First-principles data

formula & space group & theory & atomic volume [Å³/atom] & expt. \\
\hline
Sc$_{32}$CuSb$_{31}$ & Im$\bar{3}$m & r2SCAN & 23.5 & - \\
ZrWAl$_{6}$ & C2/m & r2SCAN & 16.0 & - \\
LuPtAs & P6$_{3}$/mmc & r2SCAN & 19.3 & - \\
NiIn$_{3}$ & P4$_{2}$/mnm & r2SCAN+rVV10 & 20.7 & - \\
SrGaGeH & P3m1 & r2SCAN & 19.2 & - \\
Ag$_{3}$In$_{2}$ & P$\bar{3}$m1 & r2SCAN & 21.1 & - \\
MnSiO$_{3}$ & C2/c & r2SCAN & 11.6 & MnSiO3 (P-1): volume = 11.50 Å³/atom (diffraction) \\
Nb$_{3}$MoSe$_{8}$ & R3m & r2SCAN+rVV10 & 21.9 & - \\
VFe2Be & Fm-3m & r2SCAN & 10.2 & - \\
Mo$_{3}$CoB$_{3}$ & Cmcm & r2SCAN & 10.2 & - \\
Ti$_{2}$TaWB$_{4}$ & Pmm2 & r2SCAN & 10.5 & - \\
Pb$_{2}$PtO$_{4}$ & Pbam & r2SCAN+rVV10 & 15.8 & volume = 16.30 Å³/atom (diffraction) \\
Cd4MnTe5 & I-4 & r2SCAN+rVV10 & 33.9 & - \\
HgCdOSe & Pca2$_{1}$ & r2SCAN & 21.5 & - \\
Y$_{4}$RhAg & F$\bar{4}$3m & r2SCAN+rVV10 & 25.2 & - \\
La$_{3}$Cu$_{4}$Si$_{4}$ & Immm & r2SCAN & 19.4 & - \\